Simulation summary

10H-SiC (No. 156), P = 16 GPa by PBEsol (remark: without LO-TO splitting) -> highest zone-center phonon frequency 1008 cm⁻¹ [expt.: SiC (3-layer polytype, F-43m) at ambient pressure: highest zone-centre phonon 795 cm⁻¹ (Raman)]